Task: estimate the GGA-PBE result for a sheet of InSe (indium selenide).
Answer: electron affinity 4.50 eV

Q: What does GGA-PBEsol give for the (11-20) facet of intermetallic Au2Ag (space group P-3m1) (7.2 Å thick film)?
A: The work function is 4.83 eV.

Task: estimate the GGA-PBE result for the (11-20) facet of intermetallic LuScPt2Bi2 (space group R3m) (7.0 Å thick film).
Answer: work function 3.93 eV

Task: estimate the r²SCAN result for Ba substituting for Cs in cubic perovskite CsCdF3 (space group Pm-3m) (1 in 8) (remark: doubtful).
Answer: net spin moment of the cell 0.366 μB and largest spin moment on one atom 0.018 μB

Task: estimate the r²SCAN result for Mo on the Ti site in TiTaSi4 (titanium tantalum silicide) (space group C2) (1 in every 5 substituted).
Answer: substitution energy 1.41 eV

Task: estimate the GGA-PBE result for a neutral Ta vacancy in M'-type YTaO4 (relative to the pure elements, supercell of 24 atoms) (remark: doubtful: it includes the strain energy of another functional's geometry).
Answer: formation energy 17.05 eV

Task: estimate the HSE result for ordered Hf0.5Zr0.5Cl4 (space group P2) (remark: doubtful: it includes the strain energy of another functional's geometry).
Answer: energy of mixing from HfCl4 and ZrCl4 in the P2/c structure -0.183 meV/atom

Task: estimate the r2SCAN+D4 result for a neutral H interstitial in trigonal Se (space group P3121) (27-atom cell, from the pure elements) (remark: doubtful: it includes the strain energy of another functional's geometry).
Answer: formation energy 1.10 eV

Q: What does GGA-PBE give for a neutral O interstitial defect in Ta2WMoS8 (tantalum tungsten molybdenum sulfide) (space group Pmm2) (supercell size: 24 atoms) (remark: doubtful: the cell, or its vacuum, may be too small for this result)?
A: The density of states within about 0.4 eV of the Fermi level is 0.220 states/eV per atom.

Task: estimate the PBE+D3(BJ) result for a neutral In interstitial in In2Ga2SSe3 (space group P3m1) (32-atom supercell at -0.5% equibiaxial strain parallel to (0001), pure elements as reservoirs) (remark: doubtful).
Answer: formation energy 1.52 eV

Task: estimate the MACE-MPA-0 (machine-learned potential) result for Hf3SnSi2Ge2O16 (space group Pmm2).
Answer: volume 10.7 Å³/atom

Task: estimate the GGA-PBEsol result for the (11-20) facet of BaHfS3 (barium hafnium sulfide) (space group P3m1) (8.9 Å thick film).
Answer: mean distance to the nearest neighbour 2.539 Å, distance between the film's outermost nuclei 8.105 Å and shortest distance between two atoms 2.352 Å

Q: What does vdW-DF give for a sheet of WS2 (space group P63/mmc) (2 layers)?
A: The ionization potential is 5.65 eV.
Measurements on WS2 (R3m) find an ionisation energy of 5.74 eV (film, 1 layer).

Q: What does GGA-PBEsol give for TaMoN2 (tantalum molybdenum nitride) (space group P-3m1)?
A: The volume is 10.2 Å³/atom.

Task: estimate the GGA-PBE result for a sheet of GeTe.
Answer: calculated band gap 0.92 eV

Q: What does MACE-MPA-0 (machine-learned potential) give for the (101) facet of CuAl2-type Ta2Ni (7.7 Å thick film)?
A: The surface energy is 2.46 J/m2.